- L12 TiCo₃, -2.4% biaxial strain in the (111) plane: MEAM (force field) average volume per atom 11.3 Å³ per atom; vs lab value: unstrained TiCo3 (Pm-3m): volume 11.38 Å³/atom (diffraction)
- ScCo₃B (Pm3̄m): rSCAN magnetic moment per atom 0.22 Bohr magnetons per atom